Calculated properties

Compound  Space group  System  Functional  Remark  Result  measured
Mo2 Re1 S6  P3m1  -1.5% biaxial strain in the (0001) plane  PBE+D3(BJ)  -  cell volume per atom 17 Å³/atom  -
Mo2 Ta1 Ti1  P2/m  -  PBE  -  mean bond length between the Ti site and its 8 nearest neighbours 2.774 Å  -
EuO  Fm-3m  -0.5% uniaxial strain along [111]  PBE+U  doubtful: the result may owe much to the strain of another method's geometry  N(E) within ~0.2 eV of EF 0.133 states/eV per atom; near-EF spin polarization 99.75 %  -
Cr1 O8 Ta2 Ti1  Imm2  -  PBE  -  density ρ 7.199 g/cc; average nearest-neighbor distance 1.991 Å; lattice constant a 6.691 Å; b lattice parameter 6.720 Å; cell length c 6.051 Å; mean bond length between the Cr site and its 6 nearest neighbours 2.022 Å  -
Hg2 Pd1 Pt1  C2/m  -  PBEsol  -  N(E) within ~0.2 eV of EF 0.415 states/eV per atom; average Fermi velocity 6.852 10⁵ m/s  -
C15 ZrZn2  -  -3% uniaxial strain along [001]  r2SCAN  -  N(E) within ~0.2 eV of EF 1.156 states/eV per atom  -
Cu2 Te2 Tl1  I4/mmm  +1% biaxial strain in the (001) plane, other dimensions held  LDA  -  N(E) within ~0.2 eV of EF 0.359 states/eV per atom  -
SnGeSbGaTe5  P3m1  -  rVV10  -  cell volume per atom 31 Å³/atom  -
C1 Si3  P3m1  -  PBEsol  -  density ρ 2.761 g/cc; average nearest-neighbor distance 2.019 Å; lattice constant a 3.367 Å; cell length c 5.896 Å; mean bond length between the C site and its 4 nearest neighbours 1.990 Å  -
Co4 Ge1 Hg1 Mn2  R-3m  -  SevenNet-l3i5 (machine-learned potential)  without LO-TO splitting  ω_max(Γ) 285 1/cm  -
ZnSnO2  P4mm  -  LDA  doubtful  harmonic mean of the directional hole effective masses 1.175 m₀  -
Sc5GaN6  P-6m2  -  r2SCAN  -  cell volume per atom 13 Å³/atom  -
Pt3SSe5  P3m1  -  rev-vdW-DF2  -  cell volume per atom 20 Å³/atom  -
ThCN  C2/m  -1% biaxial strain in the (100) plane  r2SCAN  -  strain energy 0.894 meV atom⁻¹; average of the two in-plane principal stresses (tension taken as positive) -1.036 GPa  -
Ge3N4 (germanium(IV) nitride)  I-43d  -  PBE+D3  doubtful: it includes the strain energy of another functional's geometry  formation energy from the elements 0.0 eV/atom  Ge3N4 (phase not stated): formation enthalpy = -65.3 kJ/mol (298 K)
Al1 Ga1 P2  P3m1  -  PBEsol  -  cell volume per atom 20 Å³/atom  -
hexagonal argentous oxide  -  +2% uniaxial strain along [11-20]  PET-MAD-S 1.6 (machine-learned potential)  -  cell volume per atom 14 Å³/atom  unstrained Ag2O (Pn-3m): volume = 17.50 Å³/atom (diffraction)
AuBr  P42/ncm  +1.2% biaxial strain in the (001) plane  r2SCAN+D3(BJ)  -  electron band mass 0.79 m₀  -
F4 Hg1 Rb2  I4/mmm  at 1 GPa  PBEsol  -  harmonic mean of the directional hole effective masses 0.808 m₀  -
Ba1 Co2 La1 O6  P4/mmm  no spin  LDA+U  doubtful: it includes the strain energy of another functional's geometry  relative energy (reference: run with ferromagnetic initial moments) 184.3 meV per Co atom  -
Fe1 Mn1 O6 P2  R3  -0.5% biaxial strain in the (0001) plane  PBE  -  maximum local spin moment 3.905 μB; strain energy 0.229 meV atom⁻¹; average of the two in-plane principal stresses (tension taken as positive) -0.499 GPa  -
O9 Ta2 Zn4  P-3c1  -0.5% biaxial strain in the (0001) plane  r2SCAN  -  harmonic mean of the directional hole effective masses 1.475 m₀; strain energy 0.596 meV atom⁻¹; average of the two in-plane principal stresses (tension taken as positive) -1.768 GPa  -
Se4 W1 Zr1  Pc  -  PET-MAD-S 1.6 (machine-learned potential)  -  GH 31.99 GPa; Hill-averaged Young's modulus 85.84 GPa; Poisson's ratio νH in the Hill approximation 0.342; longitudinal sound speed in the polycrystalline material 4.253 km s⁻¹; shear sound speed (polycrystalline) 2.087 km s⁻¹; Debye characteristic temperature from elastic data 248.0 K  -
hexagonal close-packed rhenium  -  -  PBEsol  -  lattice constant a 2.751 Å; cell length c 4.444 Å; density ρ 21.24 g/cc; average nearest-neighbor distance 2.731 Å  a = 2.76 Å (hexagonal), density = 21.02 g/cm³ (at STP)